First-principles data

| Compound | Space group | System | expt. | Method | Remark | Result |
|---|---|---|---|---|---|---|
| Pb$_{4}$MoWO$_{10}$ | Cm | - | - | PBEsol | - | hole eff. mass (directional harmonic avg.) 2.397 m_0 |
| B$_{2}$PN | P-4m2 | - | - | PBEsol | doubtful: it includes the strain energy of another functional's geometry | excess enthalpy over a mechanical mixture of F-43m BN and F-43m BP 532.1 meV atom⁻¹ |
| matlockite-type BaFCl | P4/nmm | - | volume 23.25 Å³/atom (diffraction) | PBE | - | cell volume per atom 24.2 Å3/atom |
| HfCl$_{4}$ | P2/c | - | formation enthalpy -236.66 kcal/mol (298 K, chlorination calorimetry) | SevenNet-l3i5+D3(BJ) (machine-learned potential) | - | enthalpy of formation -1.96 eV atom⁻¹ |
| AlGa$_{3}$PSb$_{3}$ | Pm | - | - | PET-OMAD-S (machine-learned potential) | - | K$_{0}$ 54 GPa |
| TiAl$_{4}$ | - | (100)-oriented film, about 11 Å thick ({210} on the underlying cubic axes), with Ag for the outermost Al | - | PBE | - | theoretical band-gap energy 0.00 eV |
| Li$_{3}$AgF$_{4}$ | Im-3m | - | - | SevenNet-0 (machine-learned potential) | - | cell volume per atom 10.8 Å3/atom |
| HfSnO$_{4}$(100) slab | Cmmm | 10.2 Å film | - | PW91 | - | EA 6.18 eV |
| BiSb$_{3}$SeTe$_{5}$ | Cm | - | - | r2SCAN+D3(BJ) | - | theoretical band-gap energy 0.36 eV |
| Al$_{3}$P$_{2}$As(010) slab | Imm2 | 5.9 Å film | - | PBEsol | - | EA 5.23 eV |
| NbSi2 | - | (0001) film, about 9 Å thick, with V for the outermost Nb | - | PBEsol | - | work function Φ 4.19 eV |
| GeSi$_{2}$N$_{4}$ | P2$_{1}$/m | oxygen substituting for nitrogen (O$_{\mathrm{N}}$) (site 3 of 4), 1 in 16 | - | MACE-MPA-0 (machine-learned potential) | - | ΔE$_{sub}$ -1.68 eV |